Task: estimate the DFT (PBEsol) result for cubic B4AsN3 (space group P-43m).
Answer: atomic volume 7.7 Å³ per atom

Task: estimate the PBEsol+D3(BJ) result for aluminium arsenide.
Answer: atomic volume 22.3 Å³ per atom
When it is measured, the volume is 22.67 Å³/atom (diffraction).

Q: What does revPBE+D3(BJ) give for monoclinic In6C3TeS2 (space group Cm)?
A: The atomic volume is 22.0 Å³ per atom.

Q: What does r2SCAN meta-GGA give for monoclinic CdZn2MgO4 (space group Pm)?
A: The atomic volume is 12.9 Å³ per atom.

Task: estimate the PBE+D3(BJ) result for brucite H2MgO2 (space group P-3m1).
Answer: atomic volume 8.0 Å³ per atom
As measured, it has a volume of 8.15 Å³/atom (diffraction).

Q: What does LAK give for platinum?
A: The atomic volume is 16.0 Å³ per atom.
Experimentally, it has a volume of 15.08 Å³/atom (diffraction).

Task: estimate the PET-OMat-S+D3(BJ) (machine-learned potential) result for tetragonal germanium disulphide (space group P42/nmc).
Answer: atomic volume 21.6 Å³ per atom
When GeS2 (I-42d) is measured, the volume is 22.88 Å³/atom (diffraction).

Task: estimate the DFT-LDA result for monoclinic Sn2Si3Ge11 (space group Pm).
Answer: atomic volume 22.6 Å³ per atom

Q: What does DFT (PBEsol) give for monoclinic Al3GaPSb3 (space group Pm)?
A: The atomic volume is 26.7 Å³ per atom.

Task: estimate the DFT (PBEsol) result for tetragonal ScGa2InN4 (space group P-42m).
Answer: atomic volume 13.0 Å³ per atom

Q: What does PW91 give for hexagonal CuCo (space group P-6m2)?
A: The atomic volume is 11.4 Å³ per atom.

Q: What does DFT (PBEsol) give for monoclinic ZrHfCa2Te6 (space group P21/c)?
A: The atomic volume is 29.7 Å³ per atom.